Experiment gives Nb (Im-3m) a volume of 18.07 Å³/atom (diffraction). With r2SCAN, we obtain for Nb [Pm-3m] (no spin) a cell volume per atom of 18 Å^3/atom.
As measured, MgTe (P63mc) has a volume of 33.00 Å³/atom (diffraction). Calculations on B3 magnesium telluride with r²SCAN+rVV10 yield a cell volume per atom of 33 Å^3/atom.
With r2SCAN, we obtain for Ba₂LaO₆Pa [Fm3̄m, #225] a cell volume per atom of 19 Å^3/atom.
Calculations on RhGaGe [P21/m] with r2SCAN yield a cell volume per atom of 17 Å^3/atom.
Calculations on MoTi₃V [P2₁/m, #11] with r2SCAN yield a cell volume per atom of 16 Å^3/atom.
With r²SCAN+rVV10, we obtain for Ce₂Te₅ [Cmcm, #63] a cell volume per atom of 31 Å^3/atom.
With r2SCAN, we obtain for Fe₂Ga [Pnma, #62] a cell volume per atom of 12 Å^3/atom.
With r²SCANh, we obtain for Ca2SiSe4 [Pnma] a cell volume per atom of 28 Å^3/atom.
Calculations on Ba₄Cu [Cmce, #64] with vdW-DF3-opt2 yield a cell volume per atom of 50 Å^3/atom.
Calculations on LaPm2Si4 [Immm] with r2SCAN yield a cell volume per atom of 23 Å^3/atom.
With r2SCAN, we obtain for Zr3Ti2Al3 [P63/mcm] a cell volume per atom of 19 Å^3/atom.
When TaTe2 (C2/m) is measured, the volume is 26.32 Å³/atom (diffraction). Calculations on 1T-tantalum ditelluride [P3̄m1, #164] (no spin) with r²SCAN+D4 yield a cell volume per atom of 28 Å^3/atom.